DFT results

[SevenNet-0 (machine-learned potential)] MgCd3O4 in Cm: volume per atom = 15.8 Å³/atom
[MACE-MPA-0 (machine-learned potential)] tetragonal YOCl, +1.5% biaxial strain in the (001) plane: volume per atom = 17.1 Å³/atom [measured: unstrained YOCl (P4/nmm): volume = 16.75 Å³/atom (diffraction)]
[GGA-PBEsol] Ba₃Ga₃Si₂VO₁₄ in P321: volume per atom = 13.7 Å³/atom
[LDA] GeSc₂SeTe₃ in Imm2: volume per atom = 26.1 Å³/atom
[LDA] AlBN₂ in P4̄m2, -2.4% biaxial strain in the (001) plane: volume per atom = 7.6 Å³/atom
[PET-OMat-S (machine-learned potential)] TiZr2TaSi4 in Pmm2: volume per atom = 17.0 Å³/atom
[r2SCAN+rVV10] TiAl in P3̄m1: volume per atom = 16.6 Å³/atom
[PET-MAD-S 1.6 (machine-learned potential)] rock-salt PbSe in Fm-3m, +0.8% uniaxial strain along [110]: volume per atom = 29.7 Å³/atom [measured: unstrained PbSe (Fm-3m): volume = 28.45 Å³/atom (120 K, diffraction)]
[GGA-PBEsol] GeSi₃O₈ in P4̄m2: volume per atom = 18.0 Å³/atom
[GGA-PBE] Ta₃Sn in Pm3̄n, +2.4% biaxial strain in the (001) plane: volume per atom = 19.5 Å³/atom [measured: unstrained Ta3Sn (Pm-3n): volume = 18.36 Å³/atom (diffraction)]
[GGA-PBE] chalcopyrite AgAlSe₂, at 6 GPa: volume per atom = 23.1 Å³/atom [measured: AgAlSe2 (I-42d) at ambient pressure: volume = 23.83 Å³/atom (diffraction)]
[PET-MAD-S 1.6 (machine-learned potential)] PtGa₄ in Ccce (remark: doubtful: it relaxed to a cell whose proportions differ from the given one's by over 8%): volume per atom = 18.6 Å³/atom
[rigid-ion Morse (force field)] orthorhombic perovskite MgGeO₃, +3% uniaxial strain along [001]: volume per atom = 9.5 Å³/atom [measured: unstrained MgGeO3 (C2/c): volume = 10.88 Å³/atom (293 K, diffraction)]
[r²SCAN] HfWO₅ in Pmn2₁: volume per atom = 14.2 Å³/atom
[r²SCAN] Zn₂SeTe in P3m1, -1.2% uniaxial strain along [0001]: volume per atom = 25.5 Å³/atom
[GGA-PBEsol] Mo₂AgTe₄ in Fd3̄m: volume per atom = 26.9 Å³/atom